Relaxed structures from a DFT study of Br on O's site in WO3 (P21/c)

They can include metastable forms and reference structures, such as a clean host or a free molecule. Learned potentials proposed many of the starting structures, and made any amorphous part.

A periodic cell (BrO119W40, charge +3), relaxed in r2SCAN with forces of up to 0.10 eV/Å left:
160
Lattice="5.0934 -10.3897 7.7434 -10.3788 -5.1948 -7.7494 5.4774 -10.3897 -7.7316" pbc="T T T"
O -1.068 -16.471 -11.6
Br -4.062 -15.755 -11.582
O -6.255 -11.381 -11.552
W 1.55 -14.176 -9.956
O 0.028 -18.343 -9.922
O -2.56 -18.006 -9.934
O -5.255 -13.257 -9.875
O 0.014 -13.171 -9.893
O -2.613 -12.837 -9.92
W -1.076 -21.958 -9.397
O -2.269 -20.595 -9.42
W -1.041 -16.818 -9.398
O 0.405 -15.74 -9.388
O -2.309 -15.418 -9.411
W -6.349 -11.589 -9.392
W -1.037 -11.588 -9.372
O -4.836 -10.587 -9.42
O -7.521 -10.214 -9.435
O -2.245 -10.225 -9.44
W -3.737 -14.102 -9.347
O 0.449 -10.567 -9.35
O -4.937 -15.746 -8.975
O 1.516 -19.138 -7.782
O 1.557 -13.905 -7.765
O -3.772 -8.755 -7.786
O -1.109 -22.411 -7.696
O -1.142 -17.204 -7.694
O 4.051 -12.062 -7.713
O -6.403 -12.01 -7.684
O -1.172 -12.028 -7.676
O -6.407 -6.821 -7.718
O -3.713 -13.726 -7.609
O 5.28 -10.144 -6.428
W 1.457 -24.696 -6.272
O -7.898 -5.267 -6.211
O -0.032 -20.601 -6.059
W 1.461 -19.558 -6.079
O -2.665 -15.712 -6.055
O -0.068 -15.372 -6.114
O 5.222 -15.364 -6.051
W 1.417 -14.354 -6.072
O -5.341 -10.188 -6.064
O -0.032 -10.189 -6.095
W -3.842 -9.173 -6.083
W 1.396 -9.094 -6.05
O 2.639 -20.948 -6.046
O 2.629 -15.711 -6.014
O -2.644 -10.539 -6.032
W 4.082 -11.764 -5.86
O 2.67 -10.502 -5.92
W -3.872 -14.411 -5.767
O 0.358 -17.977 -5.556
O 0.368 -12.763 -5.553
O 5.637 -12.721 -5.646
O -7.642 -7.903 -5.562
O -4.942 -7.568 -5.556
O 0.354 -7.559 -5.584
W -6.446 -6.557 -5.569
O 0.37 -23.25 -5.536
W -1.145 -22.163 -5.515
O -2.344 -18.315 -5.53
O 2.952 -18.338 -5.537
W -1.147 -16.97 -5.533
W 4.111 -16.946 -5.515
O 2.985 -13.1 -5.456
O -4.942 -12.785 -5.472
W -6.473 -11.755 -5.513
W -1.166 -11.76 -5.501
O -2.34 -7.936 -5.536
O 2.954 -7.931 -5.517
W -1.208 -6.533 -5.525
O 2.913 -23.565 -5.448
O -2.325 -13.143 -5.405
O 4.551 -10.95 -3.962
O 1.404 -19.798 -3.917
O -3.925 -14.745 -3.902
O 1.372 -14.599 -3.922
O 6.641 -14.54 -3.905
O -3.893 -9.4 -3.92
O 1.343 -9.38 -3.904
O -3.947 -4.232 -3.919
O 4.082 -21.753 -3.796
O -1.194 -16.51 -3.837
O 4.079 -16.541 -3.808
O -6.517 -11.322 -3.813
O -1.139 -11.285 -3.812
O -1.204 -6.142 -3.818
O -2.741 -12.789 -2.358
O 2.558 -12.784 -2.284
O -2.767 -2.401 -2.26
W 1.362 -19.39 -2.211
W 6.62 -19.353 -2.186
O -0.16 -18.362 -2.186
O -2.76 -17.991 -2.211
O 2.52 -17.994 -2.188
O 7.813 -17.998 -2.189
W 1.37 -14.159 -2.225
W 6.624 -14.175 -2.189
W -3.887 -14.13 -2.169
O -5.42 -13.167 -2.225
O -0.156 -13.152 -2.171
W -3.909 -8.993 -2.217
W 1.355 -8.974 -2.197
O -2.761 -7.605 -2.203
O 2.532 -7.609 -2.193
W 1.362 -3.786 -2.206
O -0.166 -2.77 -2.159
O 5.113 -18.352 -2.136
O 5.129 -13.075 -2.144
O -0.167 -7.972 -2.134
O 8.139 -20.6 -1.697
W -1.232 -16.784 -1.674
O 0.245 -15.735 -1.662
O 5.508 -15.729 -1.67
O -2.45 -15.395 -1.697
O 2.83 -15.383 -1.682
W -1.223 -11.571 -1.651
O -5.049 -10.556 -1.678
O -2.444 -10.217 -1.7
O 2.835 -10.247 -1.742
O 0.247 -5.365 -1.667
O -2.456 -5.008 -1.704
W 4.002 -16.769 -1.648
O -5.053 -15.737 -1.592
O 0.258 -10.56 -1.599
W -1.255 -6.38 -1.645
W 4.002 -11.612 -1.501
O -3.849 -13.714 -0.188
O 1.324 -3.556 -0.056
O 6.655 -19.148 -0.021
O 1.373 -13.883 -0.039
O 6.614 -13.939 -0.031
O -1.381 -12.047 0.034
O 1.358 -8.774 -0.024
O 3.94 -17.179 0.055
O -1.342 -6.784 0.059
O 3.757 -12.109 0.154
O -0.239 -15.375 1.6
O 2.443 -15.709 1.701
O 7.751 -15.728 1.724
O 5.045 -15.378 1.676
W 6.545 -14.364 1.673
W 1.227 -14.336 1.652
O -0.251 -10.21 1.673
O 5.039 -10.185 1.655
W 1.227 -9.162 1.682
O 2.437 -5.324 1.713
W 1.242 -3.955 1.653
O 2.442 -10.543 1.781
O 0.144 -12.781 2.169
O 5.417 -12.768 2.159
W -1.392 -11.778 2.235
W 3.881 -11.791 2.245
O 2.75 -7.942 2.225
O 0.157 -7.582 2.173
O 2.742 -13.158 2.351
O 6.476 -14.585 3.83
O 1.165 -9.403 3.848
O 3.957 -11.299 3.965
W 3.853 -11.55 5.968

A periodic cell (BrO119W40, charge +2, atomic moments summing to 0.8 μB), relaxed in r2SCAN:
160
Lattice="5.0934 -10.3897 7.7434 -10.3788 -5.1948 -7.7494 5.4774 -10.3897 -7.7316" pbc="T T T"
O -1.097 -16.458 -11.61
O -6.284 -11.403 -11.559
Br -3.728 -15.502 -11.549
O 0.013 -18.368 -9.955
W 1.543 -14.192 -9.969
O -2.574 -17.978 -9.91
O -5.257 -13.239 -9.863
O 0.007 -13.191 -9.914
O -2.608 -12.846 -9.927
W -1.088 -21.961 -9.411
O -2.252 -20.58 -9.416
W -1.051 -16.815 -9.361
O 0.437 -15.781 -9.417
W -3.754 -14.094 -9.361
W -6.38 -11.575 -9.404
W -1.044 -11.596 -9.397
O -4.848 -10.593 -9.438
O -7.528 -10.198 -9.434
O -2.252 -10.239 -9.441
O -2.239 -15.407 -9.229
O -4.911 -15.752 -9.091
O 1.477 -19.152 -7.788
O 1.53 -13.936 -7.785
O -3.803 -8.766 -7.794
O -1.116 -22.417 -7.711
O -1.076 -17.27 -7.67
O -6.417 -12.003 -7.695
O -1.154 -12.036 -7.695
O 4.084 -12.032 -7.7
O -6.386 -6.85 -7.723
O -3.745 -13.746 -7.606
W 1.44 -24.73 -6.251
O 5.228 -10.169 -6.256
O -7.927 -5.312 -6.295
O 2.612 -20.969 -6.07
O -0.062 -20.601 -6.051
W 1.448 -19.58 -6.084
O -2.683 -15.744 -6.075
O -0.086 -15.381 -6.101
W 1.419 -14.372 -6.088
O -2.675 -10.573 -6.07
O -5.357 -10.192 -6.056
O -0.078 -10.184 -6.094
W -3.842 -9.191 -6.09
W 1.409 -9.15 -6.09
O 2.608 -15.741 -6.04
O 5.205 -15.368 -6.04
O 2.613 -10.538 -6.038
W -3.872 -14.431 -5.777
O 2.943 -18.358 -5.565
O 0.357 -12.774 -5.568
O 5.616 -12.743 -5.608
W 4.081 -11.754 -5.572
O -2.346 -7.963 -5.565
O -7.656 -7.906 -5.582
O 0.347 -7.581 -5.568
W -6.447 -6.564 -5.586
O 2.909 -23.586 -5.525
O 0.358 -23.238 -5.548
W -1.161 -22.18 -5.528
O -2.344 -18.336 -5.539
O 0.358 -17.989 -5.515
W -1.146 -16.987 -5.527
W 4.105 -16.964 -5.529
O 2.946 -13.133 -5.482
O -4.958 -12.796 -5.474
W -6.482 -11.765 -5.528
W -1.169 -11.775 -5.523
O 2.946 -7.961 -5.549
O -4.956 -7.577 -5.543
W -1.185 -6.57 -5.536
O -2.33 -13.163 -5.448
O 1.415 -19.817 -3.923
O -3.908 -14.747 -3.913
O 1.371 -14.612 -3.934
O 6.672 -14.545 -3.909
O -3.882 -9.407 -3.934
O 1.368 -9.408 -3.917
O -3.934 -4.239 -3.936
O 4.053 -21.78 -3.822
O 4.056 -16.561 -3.821
O -1.227 -16.515 -3.834
O -6.544 -11.328 -3.828
O -1.18 -11.313 -3.828
O 4.177 -11.241 -3.847
O -1.225 -6.168 -3.829
O -5.45 -13.18 -2.261
O -2.768 -12.821 -2.313
O 2.523 -12.797 -2.253
W 1.347 -19.397 -2.219
W 6.626 -19.365 -2.208
O -0.171 -18.375 -2.218
O 5.108 -18.367 -2.17
O -2.778 -17.993 -2.205
O 2.515 -18.009 -2.178
O 7.797 -17.988 -2.203
W -3.941 -14.165 -2.164
W 1.347 -14.183 -2.231
W 6.62 -14.171 -2.195
O -0.174 -13.176 -2.19
O 5.122 -13.12 -2.158
W -3.936 -8.996 -2.228
W 1.342 -8.989 -2.212
O -0.18 -7.984 -2.169
O -2.775 -7.612 -2.189
O 2.514 -7.608 -2.195
W 1.325 -3.777 -2.216
O -0.189 -2.776 -2.193
O -2.782 -2.405 -2.247
O 5.537 -20.971 -1.653
O 8.122 -20.588 -1.687
W -1.252 -16.791 -1.678
W 4.011 -16.781 -1.663
O 0.247 -15.764 -1.681
O 5.524 -15.75 -1.699
O -2.448 -15.405 -1.674
O 2.838 -15.397 -1.7
W -1.252 -11.588 -1.671
O -5.044 -10.581 -1.705
O -2.455 -10.226 -1.701
O 2.822 -10.22 -1.696
W -1.26 -6.392 -1.665
O 0.252 -5.382 -1.691
O -2.441 -5.007 -1.716
O -5.052 -15.755 -1.632
W 3.99 -11.602 -1.583
O 0.241 -10.577 -1.645
O -3.96 -13.766 -0.185
O 6.6 -19.133 -0.05
O 1.351 -13.92 -0.056
O 1.292 -3.56 -0.064
O 3.962 -17.186 0.045
O 6.599 -13.958 -0.033
O -1.375 -12.052 0.021
O 1.31 -8.768 -0.043
O -1.334 -6.788 0.044
O 3.817 -12.084 0.09
O -0.262 -15.377 1.611
W 1.242 -14.367 1.639
W 1.23 -3.96 1.646
O 7.726 -15.752 1.714
O 2.421 -15.75 1.683
O 5.024 -15.384 1.687
W 6.534 -14.377 1.673
O 2.414 -10.557 1.721
O -0.281 -10.214 1.667
O 5.02 -10.188 1.654
W 1.22 -9.18 1.662
O 2.419 -5.33 1.692
O 0.136 -12.795 2.16
O 5.418 -12.78 2.163
W -1.384 -11.797 2.204
W 3.884 -11.797 2.232
O 2.734 -7.951 2.192
O 0.144 -7.592 2.168
O 2.73 -13.173 2.285
O 6.478 -14.594 3.823
O 1.175 -9.412 3.822
O 3.909 -11.32 3.926
W 3.812 -11.579 6.075

A periodic cell (BrO119W40, charge +5), relaxed in r2SCAN:
160
Lattice="5.0934 -10.3897 7.7434 -10.3788 -5.1948 -7.7494 5.4774 -10.3897 -7.7316" pbc="T T T"
W -3.474 -14.306 -13.9
O -5.118 -15.247 -13.505
O -4.723 -12.916 -12.784
Br -5.402 -14.161 -11.653
O -6.486 -11.283 -11.587
O -1.076 -16.591 -11.541
O -5.234 -13.223 -10.082
O -2.635 -12.89 -9.975
O 0.052 -18.473 -9.897
O -2.585 -17.985 -9.878
W 1.525 -14.192 -9.943
O -0.011 -13.217 -9.938
O -4.837 -15.703 -9.451
O -4.86 -10.605 -9.485
W -1.093 -21.964 -9.364
W -0.915 -17.018 -9.412
O 0.436 -15.817 -9.444
W -1.071 -11.615 -9.397
W -6.414 -11.529 -9.411
O -2.275 -10.263 -9.421
O -2.246 -20.587 -9.338
O -2.213 -15.426 -9.274
W -3.552 -14.27 -9.269
O -7.55 -10.165 -9.348
O 1.496 -19.209 -7.768
O 1.444 -13.976 -7.772
O -3.795 -8.788 -7.782
O -1.062 -22.419 -7.652
O -1.053 -17.277 -7.681
O -1.135 -12.054 -7.693
O -6.354 -12.031 -7.726
O -6.364 -6.831 -7.683
O -3.751 -13.763 -7.595
O 4.22 -11.934 -7.633
O 2.64 -21.012 -6.088
W 1.494 -19.625 -6.064
O -2.707 -15.793 -6.07
O 2.571 -15.779 -6.051
W 1.372 -14.364 -6.071
O -2.675 -10.606 -6.073
O 2.646 -10.557 -6.061
W -3.781 -9.178 -6.08
W 1.456 -9.19 -6.085
O -7.996 -5.397 -6.126
O -0.021 -20.697 -6.019
O -0.106 -15.403 -6.032
O 5.187 -15.378 -5.998
O -5.36 -10.173 -6.026
O -0.064 -10.196 -6.045
O -5.403 -5.009 -6.026
W -3.841 -14.463 -5.721
W -1.437 -21.939 -5.588
O -2.354 -18.39 -5.579
O 2.958 -18.392 -5.567
O 2.976 -13.198 -5.563
O -7.609 -7.992 -5.585
O -2.31 -8.001 -5.568
O 2.967 -7.951 -5.607
O 2.906 -23.576 -5.534
O 0.353 -18.043 -5.522
W -1.138 -17.043 -5.526
W 4.024 -16.913 -5.525
O -2.31 -13.184 -5.468
O 0.373 -12.788 -5.534
O 5.654 -12.766 -5.523
W -1.163 -11.773 -5.513
W 4.112 -11.825 -5.533
W -6.388 -11.705 -5.519
O -4.909 -7.612 -5.494
O 0.373 -7.579 -5.532
W -6.417 -6.64 -5.514
W -1.14 -6.591 -5.513
O -4.929 -12.773 -5.444
O 1.441 -19.819 -3.924
O -3.843 -14.738 -3.877
O 1.452 -14.616 -3.904
O 6.716 -14.592 -3.888
O -3.814 -9.477 -3.911
O 1.422 -9.412 -3.917
O -3.859 -4.221 -3.913
O 4.06 -21.76 -3.812
O -1.26 -16.595 -3.832
O 4.006 -16.56 -3.814
O 4.028 -11.359 -3.805
O -6.559 -11.342 -3.817
O -1.189 -11.349 -3.812
O -1.244 -6.184 -3.813
W 1.348 -19.399 -2.221
W 6.643 -19.392 -2.19
O -0.177 -18.397 -2.193
O 5.106 -18.387 -2.19
W 1.404 -14.293 -2.186
W 6.614 -14.178 -2.188
O -5.443 -13.2 -2.215
O -0.152 -13.223 -2.191
O 5.115 -13.154 -2.184
O -2.765 -12.825 -2.213
W -3.773 -9.139 -2.196
W 1.334 -8.979 -2.219
O -0.181 -8 -2.193
O -2.77 -7.642 -2.175
O 2.526 -7.609 -2.193
W 1.293 -3.778 -2.193
O -0.216 -2.776 -2.188
O -2.801 -17.989 -2.144
O 2.514 -18.015 -2.149
O 7.799 -17.998 -2.143
W -3.937 -14.174 -2.125
O 2.515 -12.807 -2.114
O -2.792 -2.411 -2.121
O 5.518 -20.992 -1.679
O -5.037 -15.778 -1.694
O 0.252 -15.8 -1.726
O 5.537 -15.779 -1.688
O 2.863 -15.419 -1.661
W -1.134 -11.701 -1.657
O -5.03 -10.624 -1.708
O -2.387 -10.268 -1.679
O 2.855 -10.19 -1.668
O 0.246 -5.391 -1.698
O -2.456 -5.025 -1.66
O 8.126 -20.591 -1.634
W -1.277 -16.82 -1.646
W 4.058 -16.84 -1.639
O -2.433 -15.405 -1.623
W 3.965 -11.616 -1.647
O 0.289 -10.602 -1.646
W -1.278 -6.39 -1.648
O -4.02 -13.846 -0.101
O 6.562 -19.158 -0.044
O 1.277 -14 -0.027
O 6.486 -13.89 -0.019
O -1.28 -12.079 0.048
O 1.278 -8.707 -0.038
O 1.241 -3.568 -0.033
O 4.006 -17.216 0.068
O 3.981 -11.961 0.068
O -1.312 -6.813 0.055
O 2.396 -15.811 1.681
O 7.59 -15.719 1.666
O 4.965 -15.332 1.732
W 1.234 -14.441 1.672
W 6.338 -14.144 1.706
O 2.354 -10.557 1.681
O -0.25 -10.177 1.737
O 4.997 -10.128 1.74
W 1.263 -8.966 1.686
O 2.404 -5.395 1.662
W 1.244 -4.006 1.666
O 2.785 -7.971 2.142
O 2.746 -13.186 2.196
O 0.145 -12.819 2.215
O 5.399 -12.665 2.202
W -1.234 -11.669 2.209
W 3.711 -11.68 2.22
O 0.142 -7.561 2.188
O 6.476 -14.562 3.838
O 1.236 -9.395 3.833
O 3.773 -11.317 3.933
W 3.817 -11.581 6.112

A periodic cell (BrO119W40, charge +6, atomic moments summing to 0.8 μB), relaxed in r2SCAN with forces of up to 0.12 eV/Å left:
160
Lattice="5.0934 -10.3897 7.7434 -10.3788 -5.1948 -7.7494 5.4774 -10.3897 -7.7316" pbc="T T T"
O -5.098 -15.253 -13.504
O -4.725 -12.919 -12.808
Br -5.379 -14.177 -11.685
O -1.067 -16.579 -11.556
O -6.482 -11.277 -11.6
O -5.205 -13.21 -10.107
W 1.531 -14.233 -9.961
O 0.021 -13.201 -9.962
O -2.606 -12.923 -10
O 0.073 -18.458 -9.926
O -2.561 -18.021 -9.923
O -4.899 -10.58 -9.483
W -1.1 -21.987 -9.373
W -0.928 -17.027 -9.425
O 0.408 -15.801 -9.435
O -4.867 -15.69 -9.441
W -1.07 -11.656 -9.404
W -6.422 -11.575 -9.423
O -2.316 -10.32 -9.423
O -7.595 -10.238 -9.35
O -2.296 -20.64 -9.348
O -2.248 -15.463 -9.298
W -3.562 -14.276 -9.283
O 1.505 -19.197 -7.788
O 1.455 -13.964 -7.788
O -3.778 -8.784 -7.799
O -1.074 -22.452 -7.668
O -1.071 -17.307 -7.702
O -6.352 -12.076 -7.746
O -1.135 -12.093 -7.707
O -6.374 -6.875 -7.696
O -3.737 -13.762 -7.612
O 4.215 -11.977 -7.647
W 1.634 -24.701 -6.178
O -7.976 -5.398 -6.158
O 2.656 -21.008 -6.112
O -0.006 -20.721 -6.054
W 1.495 -19.631 -6.091
O -2.696 -15.783 -6.08
O 2.589 -15.776 -6.078
O -0.096 -15.433 -6.073
W 1.369 -14.38 -6.093
O -2.649 -10.605 -6.096
O 2.676 -10.553 -6.088
O -5.342 -10.205 -6.066
O -0.037 -10.227 -6.08
W -3.787 -9.195 -6.104
W 1.461 -9.196 -6.109
O -5.391 -5.033 -6.066
O 5.205 -15.408 -6.038
W -3.848 -14.468 -5.735
W -1.433 -21.944 -5.597
O -2.374 -18.389 -5.572
O 2.939 -18.389 -5.556
O -7.621 -7.99 -5.577
O -2.323 -8.003 -5.555
O 2.96 -7.951 -5.601
O 2.904 -23.577 -5.533
O 0.333 -18.071 -5.535
W -1.148 -17.052 -5.534
W 4.026 -16.923 -5.529
O -2.324 -13.179 -5.454
O 2.963 -13.202 -5.548
O -4.942 -12.798 -5.459
O 0.362 -12.816 -5.535
O 5.643 -12.785 -5.536
W -1.163 -11.784 -5.512
W 4.1 -11.838 -5.535
W -6.402 -11.72 -5.524
O -4.918 -7.64 -5.502
O 0.367 -7.604 -5.537
W -6.414 -6.651 -5.521
W -1.144 -6.609 -5.518
O 1.43 -19.865 -3.942
O -3.864 -14.764 -3.889
O 1.434 -14.66 -3.921
O 6.701 -14.628 -3.902
O -3.826 -9.52 -3.924
O 1.417 -9.452 -3.934
O -3.871 -4.265 -3.925
O 4.064 -21.753 -3.827
O -1.26 -16.594 -3.845
O 4.01 -16.546 -3.826
O 4.033 -11.357 -3.812
O -6.55 -11.336 -3.826
O -1.183 -11.335 -3.819
O -1.236 -6.173 -3.825
W 1.365 -19.453 -2.243
W 6.653 -19.422 -2.212
O -0.113 -18.357 -2.212
O 5.145 -18.363 -2.22
O -2.736 -18.075 -2.182
O 2.572 -18.089 -2.195
O 7.843 -18.055 -2.186
W 1.394 -14.304 -2.213
W 6.616 -14.194 -2.21
O -5.412 -13.172 -2.233
O -0.124 -13.199 -2.225
O 5.138 -13.139 -2.211
O -2.722 -12.884 -2.239
O 2.558 -12.872 -2.153
W -3.788 -9.158 -2.218
W 1.333 -9.009 -2.244
O -0.16 -7.992 -2.227
O -2.746 -7.683 -2.215
O 2.56 -7.665 -2.229
W 1.293 -3.831 -2.216
O -0.161 -2.748 -2.214
O -2.745 -2.473 -2.157
W -3.937 -14.195 -2.145
O 5.47 -20.963 -1.673
W -1.292 -16.862 -1.654
O 0.185 -15.761 -1.712
O -5.091 -15.745 -1.686
O 5.483 -15.747 -1.676
O 2.787 -15.505 -1.661
W -1.147 -11.708 -1.661
W 3.97 -11.636 -1.653
O -5.065 -10.6 -1.693
O -2.427 -10.315 -1.677
O 2.815 -10.247 -1.674
W -1.29 -6.429 -1.659
O 0.211 -5.38 -1.693
O -2.493 -5.079 -1.659
O 8.069 -20.656 -1.629
W 4.054 -16.869 -1.644
O -2.502 -15.48 -1.628
O 0.258 -10.584 -1.636
O 6.574 -19.146 -0.062
O -4.007 -13.841 -0.119
O 1.283 -8.695 -0.057
O 1.255 -3.564 -0.051
O 1.287 -13.989 -0.047
O 6.495 -13.879 -0.041
O -1.285 -12.112 0.035
O -1.318 -6.86 0.036
O 4.003 -17.263 0.054
O 3.975 -11.999 0.055
O 7.609 -15.712 1.638
W 1.239 -14.452 1.644
O 2.426 -5.389 1.64
W 1.244 -4.011 1.643
O 2.413 -15.81 1.651
O 4.98 -15.36 1.691
W 6.336 -14.159 1.677
O 2.374 -10.552 1.65
O -0.235 -10.202 1.698
O 5.008 -10.155 1.712
W 1.255 -8.986 1.659
O 2.725 -13.186 2.205
O 0.133 -12.844 2.212
O 5.381 -12.694 2.199
W -1.236 -11.684 2.2
W 3.711 -11.693 2.216
O 2.769 -7.97 2.151
O 0.127 -7.59 2.189
O 6.462 -14.611 3.821
O 1.227 -9.441 3.82
O 3.769 -11.311 3.924
W 3.807 -11.617 6.105

A periodic cell (BrO47W16, charge +1), relaxed in r2SCAN with forces of up to 0.21 eV/Å left:
64
Lattice="0 -10.3897 0 10.5708 0 0.0118 5.0934 -5.1948 7.7434" pbc="T T T"
O 9.417 -6.966 0.036
O 4.29 -6.444 0.006
O 9.628 -1.237 0.038
O 6.15 -3.886 0.114
O 2.442 -10.647 1.496
O 2.799 -7.972 1.509
O 5.054 -10.208 1.647
W 1.269 -9.296 1.561
W 6.447 -9.043 1.648
W 1.159 -3.847 1.635
O 7.742 -10.525 1.681
O 7.736 -5.451 1.673
O 2.463 -5.305 1.653
O 10.345 -5.032 1.656
O 8.109 -2.808 1.682
W 6.618 -4.1 2.014
W 9.068 -11.719 2.136
O 10.381 -10.191 2.135
O 5.426 -7.577 2.128
W 3.756 -6.538 2.091
O 2.812 -2.802 2.109
O 8.114 -8.008 2.162
O 10.849 -7.634 2.183
W 9.325 -6.667 2.192
O 5.091 -5.016 2.24
O 5.546 -2.399 2.221
O 10.725 -2.381 2.159
W 4.011 -1.451 2.165
O 6.482 -9.367 3.789
O 3.488 -6.556 3.83
O 11.798 -4.177 3.791
O 8.842 -11.699 3.881
O 3.871 -11.397 3.862
Br 12.808 -9.144 3.935
O 9.206 -6.192 3.889
O 6.994 -3.968 3.861
O 4.978 -13.183 5.396
W 6.449 -8.991 5.502
O 10.238 -8.018 5.516
O 7.604 -7.578 5.539
O 5.352 -5.451 5.486
W 11.751 -3.799 5.503
O 10.215 -13.198 5.566
O 12.907 -12.762 5.551
O 10.659 -10.64 5.631
O 4.889 -8.001 5.567
W 6.312 -3.945 5.604
O 13.306 -4.972 5.949
W 8.98 -11.705 6.037
O 5.351 -10.583 5.99
O 7.984 -10.174 5.953
O 10.671 -5.392 5.998
O 7.568 -12.827 6.051
W 14.394 -11.591 6.12
W 11.511 -9.13 6.078
W 14.267 -6.518 6.085
W 9.127 -6.377 6.051
O 7.965 -5.012 6.143
O 12.836 -7.595 6.273
O 13.243 -10.254 6.404
O 5.976 -14.296 7.569
O 11.696 -13.946 7.669
O 6.371 -8.745 7.654
O 9.185 -6.876 7.734

A periodic cell (BrO119W40, charge +3), relaxed in r2SCAN with forces of up to 0.11 eV/Å left:
160
Lattice="5.0934 -10.3897 7.7434 -10.3788 -5.1948 -7.7494 5.4774 -10.3897 -7.7316" pbc="T T T"
W -3.833 -14.203 -13.894
O -2.689 -15.66 -13.268
O -6.366 -11.357 -11.563
O -0.937 -16.613 -11.478
Br -3.71 -15.788 -11.533
W 1.535 -14.203 -9.957
O -2.581 -12.866 -9.969
O 0.028 -18.424 -9.865
O -5.234 -13.21 -9.877
O 0.009 -13.211 -9.931
O -2.558 -17.983 -9.845
O -4.734 -15.8 -9.706
W -1.092 -21.964 -9.389
O -2.224 -20.573 -9.381
O 0.494 -15.817 -9.393
W -3.744 -14.095 -9.394
W -6.373 -11.565 -9.392
W -1.043 -11.599 -9.411
O -4.837 -10.601 -9.442
O -7.516 -10.178 -9.406
O -2.244 -10.241 -9.444
W -1.034 -16.802 -9.309
O -2.173 -15.391 -9.174
O 1.504 -19.187 -7.76
O 1.462 -13.981 -7.797
O -3.773 -8.799 -7.768
O -1.115 -22.405 -7.682
O -6.4 -12.002 -7.688
O -1.131 -12.034 -7.705
O 4.117 -12.039 -7.727
O -1.047 -17.278 -7.618
O -3.809 -13.825 -7.647
O -6.517 -6.72 -7.638
O 5.147 -10.136 -6.22
W 1.457 -19.595 -6.053
O 2.573 -15.797 -6.067
W 1.402 -14.408 -6.098
O 2.56 -10.589 -6.12
O -0.104 -10.174 -6.068
W -3.83 -9.23 -6.066
W 1.421 -9.174 -6.1
O 2.619 -20.977 -6.032
O -0.069 -20.601 -6.026
O -2.71 -15.791 -6.047
O -0.125 -15.389 -6.031
O 5.195 -15.361 -6.016
O -2.691 -10.623 -6.049
O -5.372 -10.184 -6.036
O -5.456 -4.971 -6.041
W -3.84 -14.435 -5.761
O 2.917 -23.567 -5.556
O -2.332 -18.393 -5.554
O 2.969 -18.374 -5.552
O 2.944 -13.225 -5.594
O 0.373 -12.788 -5.562
O 5.605 -12.746 -5.591
W 4.038 -11.812 -5.608
O -2.321 -8.001 -5.558
O 2.96 -7.99 -5.566
O -7.633 -7.918 -5.563
O -4.917 -7.585 -5.552
O 0.362 -7.567 -5.56
O 0.339 -23.18 -5.491
W -1.334 -22.057 -5.542
O 0.381 -17.995 -5.489
W -1.14 -17.027 -5.503
W 4.094 -16.954 -5.521
O -2.308 -13.194 -5.516
O -4.933 -12.774 -5.478
W -6.464 -11.78 -5.516
W -1.142 -11.784 -5.533
W -6.397 -6.596 -5.468
W -1.18 -6.602 -5.529
O 1.397 -19.784 -3.891
O -3.877 -14.7 -3.898
O 1.398 -14.631 -3.911
O 6.73 -14.556 -3.905
O 3.934 -11.377 -3.897
O -3.882 -9.416 -3.912
O 1.405 -9.407 -3.934
O -3.893 -4.239 -3.932
O 4.064 -21.788 -3.821
O -1.258 -16.591 -3.803
O 4.037 -16.551 -3.816
O -6.545 -11.358 -3.809
O -1.192 -11.366 -3.828
O -1.241 -6.178 -3.826
W 1.35 -19.383 -2.182
W 6.622 -19.366 -2.216
O 5.098 -18.377 -2.192
O 7.791 -17.983 -2.176
W 1.244 -14.339 -2.191
W 6.633 -14.169 -2.197
O -5.459 -13.21 -2.194
O -0.174 -13.208 -2.202
O 5.13 -13.154 -2.236
O -2.783 -12.804 -2.234
W -3.946 -9.027 -2.198
W 1.353 -8.972 -2.233
O -0.178 -8.002 -2.198
O -2.78 -7.616 -2.164
O 2.512 -7.585 -2.192
W 1.269 -3.858 -2.194
O -0.191 -2.797 -2.216
O -2.786 -2.417 -2.214
O -0.189 -18.39 -2.101
O -2.806 -17.999 -2.134
O 2.505 -17.988 -2.148
W -3.939 -14.164 -2.144
O 2.482 -12.804 -2.11
O 5.549 -20.985 -1.678
O 8.14 -20.581 -1.689
W 4.031 -16.776 -1.655
O -5.028 -15.792 -1.688
O 0.24 -15.831 -1.709
O 5.553 -15.768 -1.705
O -2.418 -15.381 -1.7
O 2.866 -15.378 -1.679
W 3.868 -11.677 -1.749
W -1.215 -11.577 -1.667
O -5.006 -10.633 -1.696
O 0.31 -10.608 -1.68
O -2.396 -10.213 -1.689
O 2.903 -10.155 -1.708
W -1.303 -6.427 -1.662
O 0.266 -5.42 -1.705
O -2.409 -5.002 -1.683
W -1.377 -16.866 -1.638
O 6.565 -19.132 -0.057
O -3.918 -13.893 -0.117
O 1.287 -8.751 -0.058
O 1.252 -14.005 -0.045
O 6.541 -13.949 -0.034
O -1.319 -12.034 0.028
O 4.035 -11.928 -0.016
O -1.312 -6.816 0.046
O 1.273 -3.572 -0.048
O 3.98 -17.182 0.053
W 1.193 -9.131 1.649
O 2.367 -15.793 1.688
O 7.652 -15.756 1.723
O 4.983 -15.353 1.709
W 1.209 -14.405 1.663
W 6.421 -14.258 1.685
O 2.4 -10.565 1.658
O -0.272 -10.194 1.675
O 5.013 -10.147 1.717
O 2.412 -5.349 1.697
W 1.242 -3.973 1.663
O 2.765 -13.189 2.13
O 0.17 -12.79 2.175
O 5.431 -12.729 2.153
W -1.369 -11.81 2.206
W 3.814 -11.732 2.168
O 2.759 -7.976 2.176
O 0.164 -7.571 2.18
O 6.484 -14.595 3.834
O 1.205 -9.408 3.814
O 3.83 -11.355 3.881
W 3.809 -11.583 6.053
